First-principles data

## HfFe2Al [Fm-3m]
rVV10 results
mean atomic volume: 14 Å3/atom

## hexagonal FeGe
DFT (LDA) results
mean atomic volume: 13 Å3/atom
measured: FeGe (P213): volume 12.89 Å³/atom (diffraction)

## zinc-blende ZnSe
PET-MAD-S 1.6 (machine-learned potential) results
mean atomic volume: 23 Å3/atom
measured: volume 22.76 Å³/atom (diffraction)

## Ba1 Mg1 O6 Ta1 Y1 [F$\bar{4}$3m]
DFT (LDA) results
mean atomic volume: 12 Å3/atom

## As5 B1 Ga2 In2 [R3m], (0001) in-plane biaxial strain of -3%
MACE-MPA-0 (machine-learned potential) results
mean atomic volume: 23 Å3/atom

## O14 Sr5 V5 [P$\bar{3}$m1]
PBE+U results
mean atomic volume: 14 Å3/atom

## Cd1 Pt5 Si1 [P4/mmm]
SG4 results
mean atomic volume: 16 Å3/atom

## Fe2 N1 Ni1 Pt1 [P4/mmm], at a pressure of 10 GPa
DFT-r2SCAN results
mean atomic volume: 11 Å3/atom

## ordered Cu$_2$Si$_{0.5}$Ge$_{0.5}$Te$_3$ [Cm], (100) in-plane biaxial strain of -2.4%
HSE12s results
mean atomic volume: 26 Å3/atom

## ordered TaPdGe$_{0.5}$Si$_{0.5}$ [Pmc2$_1$]
HSEsol results
mean atomic volume: 15 Å3/atom

## Fe1 O4 Rb3 [I4/mmm]
DFT-HSE06 results
mean atomic volume: 20 Å3/atom

## Y4Zn3In [R-3m], -2% biaxial strain in the (11-20) plane
DFT-r2SCAN results
mean atomic volume: 23 Å3/atom

## Ag3 Li4 [I4/mmm]
DFT-r2SCAN results
mean atomic volume: 16 Å3/atom

## Ga2 Gd1 [P6/mmm], +1% [1$\bar{1}$00] uniaxial strain
DFT-PBEsol results
mean atomic volume: 21 Å3/atom
measured: unstrained Ga2 Gd1 (P6/mmm): volume 21.30 Å³/atom (diffraction)

## TiV6Mn2 [C2/m]
PET-OMat-S (machine-learned potential) results
mean atomic volume: 13 Å3/atom

## Ba2SnO4 [Fddd]
SG4 results
mean atomic volume: 20 Å3/atom
measured: Ba2SnO4 (I4/mmm): volume 16.17 Å³/atom (diffraction)

## C3 N1 P2 Rh1 Sr3 [Pm]
DFT-PBEsol results
mean atomic volume: 20 Å3/atom

## InSc3N4 [R3m]
DFT-r2SCAN results
mean atomic volume: 15 Å3/atom

## In4 N1 Sb3 [I222], at a pressure of 4 GPa
DFT-PBEsol results
mean atomic volume: 22 Å3/atom

## Al2 C2 Cr1 Nb3 [P3m1]
DFT-PBEsol results
mean atomic volume: 13 Å3/atom

## Mo1 Ti1 V2 [Immm]
DFT-PBEsol results
mean atomic volume: 14 Å3/atom

## Ga1 Ni1 Ru2 Zr4 [R$\bar{3}$m], +1.6% [0001] uniaxial strain
DFT-r2SCAN results
mean atomic volume: 18 Å3/atom

## Ba1 Bi1 F1 Se2 [P4/nmm], +0.5% [110] uniaxial strain
SevenNet-0 (machine-learned potential) results
mean atomic volume: 28 Å3/atom

## Co2 Fe4 Mn1 Ni1 [I4/mmm]
DFT-r2SCAN results
mean atomic volume: 12 Å3/atom